Computed values

## ZrSiS in P4/nmm, no. 129, -0.8% axial strain in the [100] direction
DFT (PBE) results
calculated band gap: 0.0 eV
expt.: unstrained ZrSiS (tetragonal layered, P4/nmm): band gap = 0 eV (metallic, no gap)

## BaAl2SnO6 in R32, no. 155, at 4.5 gigapascals
HSE06@PBE results
calculated band gap: 1.6 eV

## HgNiAs in P4/nmm, at 1.5 GPa
DFT (PBEsol) results
calculated band gap: 0.0 eV

## ThCu2 in P6/mmm, no. 191
r²SCAN+rVV10 results
calculated band gap: 0.0 eV